r2SCAN+rVV10 predicts that Bi2Sc2HfSnO12 [Cmm2, #35] has a formation energy of -2.43 eV/atom.

r2SCAN gives hafnium telluride (Hf2Te) [C2/m, #12] a volume of 24.1 Å³/atom.

r2SCAN+U with 3 eV on Ti predicts that a (10-1) slab of calcium titanium oxide (Ca2Ti5O9) [P-1, #2] (on: cation, u: Ti 3) has an adsorption energy of CO on a metal or metalloid ion of -1.13 eV, an adsorption energy of H2O on a metal or metalloid ion of -0.74 eV and an adsorption energy of CO on a metal or metalloid ion less that of H2O of -0.39 eV.

r2SCAN predicts that yttrium thorium germanide (Y3ThGe3) [R3c, #161] has a shear modulus of 38 GPa and a Young's modulus of 98 GPa.

r2SCAN+U gives Na2CoTeO6 [R3, #146] a formation energy of -1.45 eV/atom.

r2SCAN predicts that tungsten germanide (W2Ge) [P4/nmm, #129] has a bulk modulus of 244 GPa.

r2SCAN gives gadolinium titanium niobate [P21/c, #14] a volume of 13.1 Å³/atom.

vdW-DF3-opt2 gives Li2(NH3)2Te [P-3m1, #164] a magnetic moment of 0.00 μB/atom.

r2SCAN+rVV10 predicts that cesium tantalum vanadium antimonide (CsTa2V4Sb6) [C2/m, #12] has a shear modulus of 28 GPa and a Young's modulus of 68 GPa.

r2SCAN gives the (100) Ca2LaYGa2O8 surface [P21/m, #11] a surface energy of 1.32 J/m2.

r2SCAN predicts that CsTa2WTeSe3S2 [P1, #1] has a density of 6.50 g/cm³, an energy above competing phases of 13 meV/atom, a cohesive energy of 5.04 eV/atom and a states at Fermi level of 0.37 per eV per atom.

r2SCAN gives barium iridium oxide (Ba7Ir2O14) [P1, #1] a formation energy of -2.11 eV/atom.

r2SCAN predicts that LiTl8YCu6F24 [Pm-3] has a density of 7.31 g/cm³, an energy above competing phases of 18 meV/atom and a cohesive energy of 3.88 eV/atom.

r2SCAN+rVV10 predicts that SrTeSe2 [P-421m, #113] has a binding energy of a hydrogen-like donor of 20.1 meV, an orbital radius of a hydrogen-like donor of 14.7 Å and a static permittivity that screens a point charge of 24.1.

PBEsol predicts that hafnium iridium boride (Hf5Ir3B) [P63/mcm, #193] has a magnetic moment of 0.00 μB/atom.

r2SCAN gives RbY3(CN2)5 [Pnna, #52] a volume of 16.3 Å³/atom.

r2SCAN predicts that Ti2TaGe2C2 [P-3m1, #164] has a density of 7.82 g/cm³, an energy above competing phases of 33 meV/atom, a cohesive energy of 6.45 eV/atom and a states at Fermi level of 0.26 per eV per atom.

r2SCAN+U gives bixbyite-type titanium(III) oxide a theoretical band gap of 0.57 eV. In experiments on Ti2O3 (corundum, R-3c), the band gap is 0.2 eV (optical conductivity).

PBEsol gives the (100) KBaPt3AuTl2In2 surface [Pm, #6] a surface energy of 0.63 J/m2.

r2SCAN+rVV10 gives indium titanium sulfide (In4TiS4) [P21/c, #14] a magnetic moment of 0.00 μB/atom.

r2SCAN gives a (10-1) slab of nickel iridium oxide (Ni3IrO8) [P2/m, #10] a work function of 7.15 eV.

r2SCAN predicts that PdSiO3 [R-3] has a bulk modulus of 89 GPa.

r2SCAN predicts that titanium lead silicide (Ti48PbSi15) [P-6m2, #187] has a volume of 15.6 Å³/atom.

r2SCAN predicts that praseodymium nickel arsenide (PrNi2As2) [P4/nmm, #129] has a density of 8.10 g/cm³, an energy above competing phases of -5 meV/atom and a states at Fermi level of 0.35 per eV per atom.

a search for surface states (r2SCAN+rVV10) predicts that Ga3AsTe3 [R3m] has a theoretical part of the gap that surface states fill of 0.00 eV, a theoretical reach of filled surface states into the gap of 0.00 eV and a theoretical reach of empty surface states into the gap of 0.00 eV.

HSE06 predicts that YGeTe3 [P21/c] has a theoretical least direct gap of 1.63 eV and a theoretical band gap with spin-orbit coupling of 1.41 eV.

r2SCAN gives indium zirconium niobium nitride (In5Zr5Nb4N6) [P3m1, #156] a formation energy of -1.06 eV/atom.

r2SCAN gives iron gallium boride (FeGaB) [Pmma, #51] a volume of 10.9 Å³/atom.

r2SCAN predicts that FePd3Cd intermetallic [Cmmm, #65] has a density of 10.58 g/cm³, an energy above competing phases of 11 meV/atom, a cohesive energy of 3.87 eV/atom and a states at Fermi level of 0.61 per eV per atom.

DD-r2SCANH predicts that (N2O)(PF5)7 [P3m1] has a theoretical band gap of 12.09 eV.

r2SCANh gives Cu15Zn8InSi8Te16S16 [P1] a magnetic moment of 0.00 μB/atom.

r2SCAN gives YSc4SbAs4 [I4/m, #87] a density of 5.11 g/cm³, an energy above competing phases of 68 meV/atom, a cohesive energy of 4.91 eV/atom and a states at Fermi level of 0.11 per eV per atom.